Computed values

With HSE, we obtain for LiWCl6 (lithium tungsten chloride) (R3) a calculated band gap of 1.15 eV.

Calculations on thallium indium sulfide-III with HSE yield a calculated band gap of 0.97 eV. Experimentally, TlInS2 (monoclinic layered, C2/c) has a band gap of 2.23 eV (300 K, optical measurements).

Calculations on CuZnSiB3S8 (P-4) with HSE yield a calculated band gap of 3.51 eV.

With r²SCAN+U, we obtain for sodium tetrafluoroferrate(III) (P-1) a calculated band gap of 2.17 eV.

With HSE, we obtain for Na2SnS3 (sodium tin sulfide) (C2/m) a calculated band gap of 2.54 eV.

With r²SCAN, we obtain for PbYMn2O6 (lead yttrium manganese oxide) (Pmc21) a calculated band gap of 0.00 eV.

Calculations on Rb3(OH)3·2H2O (Pm) with r²SCAN+rVV10 yield a calculated band gap of 4.37 eV.

With r²SCAN+rVV10, we obtain for RbGeSb (P63mc) (without spin polarization) a calculated band gap of 0.41 eV.